Calculated properties

Within r²SCAN+D3(BJ), Sn at the Bi position in monoclinic yttrium bismuth oxide (YBiO3) (C2/c) (on 1 of 8 sublattice sites) is found to have a ΔE_sub of 0.4 eV. The (11-20) surface of LaIrSbO6 (P312) (5.3 Å film) was studied in PBEsol, where its E_vac − E_CBM equals 5.3 eV. Within HSE06, monoclinic Cu4Si2Se5S (Cm) is found to have an average distance d_avg from S to the 4 nearest atoms of 2.289 Å and an average distance d_avg from Se to the 4 nearest atoms of 2.390 Å. Within PBEsol, Ga2GeS (I-42d) is found to have an E_form of -0.3 eV/atom. Within PET-OMat-S (machine-learned potential), the (110) monoclinic ordered RbCl0.8I0.2 surface (C2/m) (13.4 Å thin film) is found to have a γ_surf of 0.2 J/m2. orthorhombic scandium indium zinc nitride (Sc3InZn2N2) (Amm2) was studied in r2SCAN, where its average distance d_avg from In to the 2 nearest atoms equals 2.645 Å. Within HSE06, hexagonal ScAgGa intermetallic (P-62m) is found to have a computed energy gap of 0.0 eV. Within MACE-MPA-0 (machine-learned potential), Pt4Ag (I4/m) is found to have a C44 of 68.78 GPa, a Poisson's ratio from the Hill-averaged bulk and shear moduli of 0.381, a longitudinal wave velocity of the polycrystalline aggregate of 3.787 km/s, a shear sound speed (polycrystalline) of 1.663 km/s and a Debye temperature derived from elastic moduli of 222.3 K. Within HSE06, P at the Se position (site 5 of 5) in triclinic Hg6SSe5 (P1) (on 1 of 10 sublattice sites) is found to have a computed electronic gap between occupied and empty levels of 0.000 eV. orthorhombic zinc germanium nitride was studied in HSE06, where its computed energy gap equals 3.3 eV. Measurements on it find a band gap of 3.3 eV (approximate value). Within PBEsol+D3, orthorhombic zinc metasilicate (ZnSiO3) (Amm2) is found to have an electron effective mass m* of 0.41 mₑ. A (110) film of CaLa (about 10 Å thick ({100} on the underlying cubic axes), with Ba for the outermost Ca) was studied in optB88-vdW, where its computed energy gap equals 0.0 eV. Within r2SCAN, a (110) slab of tetragonal HfZrAg intermetallic (I4mm) (4.5 Å thin film) is found to have an average DOS within approximately ±0.2 eV of the Fermi level of 1.417 states/eV per atom. A neutral Ga-on-Ge antisite in trigonal yttrium gallium germanide (YGaGe) (P3m1) (vs. pure elements, 24 atoms/cell) was studied in optB88-vdW (remark: doubtful: it includes the strain energy of another functional's geometry), where its ΔE_f equals -0.2 eV. MnP-type zirconium monotelluride was studied in r2SCAN, where its average DOS within approximately ±0.4 eV of the Fermi level equals 0.443 states/eV per atom, its G_H equals 49.02 GPa, its E_Hill equals 124.7 GPa, its Poisson's ratio from the Hill-averaged bulk and shear moduli equals 0.271, its longitudinal wave velocity of the polycrystalline aggregate equals 4.617 km/s and its shear sound speed (polycrystalline) equals 2.586 km/s. A neutral missing Sn atom in orthorhombic Rb4Zn2PbSn intermetallic (Amm2) (vs. pure elements, 32 atoms/cell) was studied in SOGGA (remark: doubtful: it includes the strain energy of another functional's geometry), where its ΔE_f equals 1.7 eV. Within r²SCAN+D3(BJ), a two-dimensional crystal of monoclinic titanium platinum selenide (Ti2Pt3Se10) (C2/m) (thickness of 2 layers) is found to have an E_vac − E_CBM of 5.0 eV. Within DD-PBE0, Cd at the Nb position in rhombohedral potassium niobium oxide (on 1 of 7 sublattice sites) is found to have a computed largest energy gap near the Fermi level of 3.234 eV, a computed electronic gap between occupied and empty levels of 1.099 eV, a net spin magnetic moment per cell of 3 μ_B and a maximum atom-resolved spin moment of 0.616 μ_B. Within HSE03, hcp In (P63/mmc) is found to have an atomic volume of 27 Å³ per atom. Measurements on In (I4/mmm) find a volume of 25.49 Å³/atom (diffraction). Within r2SCAN, B2 MgTb is found to have an E_form of 0.0 eV/atom. A (100) slab of strontium manganese rhodium germanide (SrMnRhGe2) (≈8-Å-thick layer) was studied in HISS, where its work function Φ equals 3.7 eV. Within PBEsol, rhombohedral CaMgAu2 intermetallic (R-3m) is found to have an average DOS within approximately ±0.2 eV of the Fermi level of 0.458 states/eV per atom, a mean Fermi velocity ⟨v_F⟩ of 7.553 10⁵ m/s, a G_H of 23.12 GPa, an E_Hill of 59.36 GPa, a C11 of 115.6 GPa and a C12 of 55.10 GPa. tolovkite (IrSbS) (P213) was studied in HSE06, where its atomic volume equals 18 Å³ per atom. In experiments on IrSbS (Pca21), the volume is 18.23 Å³/atom (diffraction). Within r²SCAN+rVV10, monoclinic Pt2NiCuAl6 intermetallic (Cm) is found to have an atomic volume of 15 Å³ per atom.